1. Co3Pt2Cu3 (space group P-4m2), +2.25% uniaxial strain along [001], other dimensions held: BLYP net magnetic moment μ 0.7 Bohr magnetons per atom
2. orthorhombic Fe4O5 (space group Cmcm, no. 63): PBE (remark: not the ground state) net magnetic moment μ 1.9 Bohr magnetons per atom
3. Ni5Au3 (space group I4/mmm), -1% biaxial strain in the (110) plane: LDA net magnetic moment μ 0.3 Bohr magnetons per atom
4. orthorhombic Na4LuCrO5 (space group Cmcm, no. 63): PBE+U net magnetic moment μ 0.3 Bohr magnetons per atom
5. orthorhombic In2Mn2Ga2O9 (space group Pbam, no. 55): PBE+U net magnetic moment μ 0.4 Bohr magnetons per atom
6. CaLa2FeO6 (space group R-3), +1% uniaxial strain along [0001], other dimensions held: PBE+U net magnetic moment μ 0.4 Bohr magnetons per atom
7. rhombohedral RhCo (space group R-3m, no. 166): PBEsol net magnetic moment μ 1.2 Bohr magnetons per atom
8. 2H-silver nickelate (space group P63/mmc, no. 194), with the lattice vectors of AuNiO2: PBE net magnetic moment μ 0.2 Bohr magnetons per atom
9. orthorhombic FeSe (iron selenide) (space group Cmme, no. 67), pressurized to 4 GPa: r²SCAN net magnetic moment μ 0.0 Bohr magnetons per atom
10. orthorhombic MnHg2Ga2 (space group Fmmm, no. 69): PBEsol (remark: not the ground state) net magnetic moment μ 0.2 Bohr magnetons per atom
11. cubic Fe22InC6 (space group Fm-3m, no. 225): PBE net magnetic moment μ 1.5 Bohr magnetons per atom
12. tetragonal RhNiCu (space group I4mm, no. 107), (001)-plane biaxial strain: +2%, cell clamped out of plane: PBE net magnetic moment μ 0.5 Bohr magnetons per atom
13. SrRuO3 (space group I4/mcm), +1% uniaxial strain along [001]: PBE net magnetic moment μ 0.4 Bohr magnetons per atom [observed: unstrained SrRuO3 (orthorhombic distorted perovskite (GdFeO3 type), Pnma): saturation moment per atom 0.28 μB (high-field magnetization)]
14. AgV2Sb3 (space group P-4m2), on the lattice of AgHf2Sb3: PBEsol net magnetic moment μ 0.4 Bohr magnetons per atom
15. rhombohedral SrNi3VO8 (space group R-3m, no. 166): PBE+U net magnetic moment μ 0.2 Bohr magnetons per atom
16. BaP2Cr2O8 (space group P1): r²SCAN net magnetic moment μ 0.6 Bohr magnetons per atom
17. NaFeVO4 (space group Cmcm): PBE+U net magnetic moment μ 0.0 Bohr magnetons per atom
18. TiCoPtAl (space group Pmmm), -0.8% biaxial strain in the (001) plane: PBEsol net magnetic moment μ 0.2 Bohr magnetons per atom
19. CuMnO2 (space group P-1): LDA net magnetic moment μ 0.0 Bohr magnetons per atom
20. YRu3SnSi (space group P-6m2): PBE net magnetic moment μ 0.1 Bohr magnetons per atom
21. TiVO4, 2D sheet, uniaxial strain of +1.5% in the sheet plane, transverse to the shortest primitive vector: HSE06 net magnetic moment μ 0.2 Bohr magnetons per atom
22. trigonal InScMn2O6 (space group P-3m1, no. 164): LDA net magnetic moment μ 0.8 Bohr magnetons per atom
23. VNBr, 2D sheet: RPBE net magnetic moment μ 0.3 Bohr magnetons per atom
24. cubic CoFe (space group Pm-3m, no. 221): WC net magnetic moment μ 2.3 Bohr magnetons per atom [observed: saturation moment per atom 2.35 μB (CsCl type (B2), atomically ordered)]